First-principles data

Task: estimate the DFT (PBEsol) result for ordered Hf0.6Zr0.4N (#12) ((001)-plane biaxial strain: +4.5%).
Answer: average DOS within approximately ±0.2 eV of the Fermi level 0.333 states/eV per atom

Task: estimate the LAK result for NiAs-type molybdenum mononitride (#194).
Answer: average DOS within approximately ±0.2 eV of the Fermi level 0.434 states/eV per atom and avg. Fermi velocity v_F 7.388 10⁵ m/s

Task: estimate the DFT (PBEsol) result for D022 Ni3V (+1% strain along [001], no Poisson relaxation).
Answer: average DOS within approximately ±0.2 eV of the Fermi level 0.675 states/eV per atom, avg. Fermi velocity v_F 2.711 10⁵ m/s, ΔE vs. the undeformed cell 1.167 meV per atom and uniaxial stress (tension positive) 3.447 GPa

Task: estimate the DFT-LDA result for AgIn2 (#160) (at 2 GPa).
Answer: average DOS within approximately ±0.2 eV of the Fermi level 0.353 states/eV per atom

Q: What does DFT (PBE) give for Ga3AlAsSb3 (P3m1)?
A: The average DOS within approximately ±0.2 eV of the Fermi level is 0.040 states/eV per atom.

Task: estimate the DFT (PBE) result for NbO6Zr2 (#71).
Answer: average DOS within approximately ±0.2 eV of the Fermi level 0.626 states/eV per atom

Task: estimate the DFT (PBE) result for ordered In0.5GaAl0.5Se3 (#146) (biaxially strained by +1.6% in the (0001) plane, cell otherwise fixed) (remark: doubtful).
Answer: average DOS within approximately ±0.2 eV of the Fermi level 0.017 states/eV per atom

Task: estimate the DFT (PBE) result for SnSb (P4/mmm) (+1.5% uniaxial strain along [110]).
Answer: average DOS within approximately ±0.2 eV of the Fermi level 0.567 states/eV per atom, ΔE vs. the undeformed cell 0.354 meV per atom and uniaxial stress (tension positive) 0.190 GPa

Q: What does r2SCAN meta-GGA give for ordered Si0.5Sn0.5 (#51) ((001)-plane biaxial strain: -0.75%) (remark: doubtful)?
A: The average DOS within approximately ±0.2 eV of the Fermi level is 0.041 states/eV per atom.

Q: What does PBE+D3(BJ) give for Se4TaW (#187) (+2% [11-20] uniaxial strain)?
A: The average DOS within approximately ±0.2 eV of the Fermi level is 0.430 states/eV per atom, the ΔE vs. the undeformed cell is 3.833 meV per atom and the uniaxial stress (tension positive) is 3.032 GPa.

Q: What does DFT (PBE) give for GePdPt3Si3 (#6) (+2% [010] uniaxial strain)?
A: The average DOS within approximately ±0.2 eV of the Fermi level is 0.246 states/eV per atom.

Q: What does SCAN give for Cu5Pd (#12) ((010)-plane biaxial strain: +1.6%)?
A: The average DOS within approximately ±0.2 eV of the Fermi level is 0.313 states/eV per atom.

Task: estimate the DFT-LDA result for KMnP (#129) (at 4 GPa) (remark: not the ground state).
Answer: average DOS within approximately ±0.2 eV of the Fermi level 0.658 states/eV per atom, electron spin polarization in an energy window around E_F -30.00 % and highest spin magnetic moment among all atomic sites 1.362 Bohr magnetons
In experiments on KMnP (P4/nmm) at ambient pressure, the ordered moment is 3.96 μB (powder, for Mn, 12 K, neutron diffraction).

Q: What does RPBE give for BaO2SSn (#123) (remark: doubtful)?
A: The average DOS within approximately ±0.2 eV of the Fermi level is 0.167 states/eV per atom.

Task: estimate the DFT (PBEsol) result for ordered FeS0.25Te0.75 (#25) ((100)-plane biaxial strain: +2%) (remark: doubtful).
Answer: average DOS within approximately ±0.2 eV of the Fermi level 0.765 states/eV per atom, electron spin polarization in an energy window around E_F -15.88 %, highest spin magnetic moment among all atomic sites 2.013 Bohr magnetons, ΔE vs. the undeformed cell 2.052 meV per atom and average in-plane stress (σ_xx + σ_yy)/2 (tensile > 0) 0.884 GPa

Task: estimate the DFT-LDA result for Co6TaW (#187) (-3% strain along [0001], no Poisson relaxation).
Answer: average DOS within approximately ±0.2 eV of the Fermi level 0.896 states/eV per atom

Task: estimate the DFT (PBE) result for PtSi4 (#125) (-3% [100] uniaxial strain) (remark: doubtful: the k-mesh, or the interpolation on it, may be too coarse).
Answer: average DOS within approximately ±0.2 eV of the Fermi level 0.299 states/eV per atom

Task: estimate the PW91 result for ordered HgSnS1.5Te0.5 (#47).
Answer: average DOS within approximately ±0.2 eV of the Fermi level 0.308 states/eV per atom

Task: estimate the DFT (PBEsol) result for D023 HfAl3 (I4/mmm) (-2% uniaxial strain along [001]).
Answer: average DOS within approximately ±0.2 eV of the Fermi level 0.293 states/eV per atom, ΔE vs. the undeformed cell 4.257 meV per atom and uniaxial stress (tension positive) -3.973 GPa

Q: What does DFT (PBE) give for FeLaMn (#74)?
A: The average DOS within approximately ±0.2 eV of the Fermi level is 1.129 states/eV per atom, the electron spin polarization in an energy window around E_F is -26.35 % and the highest spin magnetic moment among all atomic sites is 2.530 Bohr magnetons.

Q: What does MS2 give for SrLa (Cmmm)?
A: The average DOS within approximately ±0.2 eV of the Fermi level is 1.575 states/eV per atom and the avg. Fermi velocity v_F is 2.515 10⁵ m/s.

Q: What does r2SCAN meta-GGA give for Ta5C2N3 (R-3m) (at 8 GPa)?
A: The average DOS within approximately ±0.2 eV of the Fermi level is 0.351 states/eV per atom.

Q: What does revPBE give for Cu2IrN6Re (#148) (at 4 GPa)?
A: The average DOS within approximately ±0.2 eV of the Fermi level is 0.635 states/eV per atom.

Q: What does DFT-LDA give for nickel thiophosphate (NiPS3) (#12) (+3% [100] uniaxial strain) (remark: not the ground state)?
A: The average DOS within approximately ±0.2 eV of the Fermi level is 0.667 states/eV per atom and the highest spin magnetic moment among all atomic sites is 0.000 Bohr magnetons.
In experiments on unstrained NiPS3 (monoclinic layered honeycomb, C2/m), the ordered moment is 1.05 μB (for Ni, quoted from earlier experiment).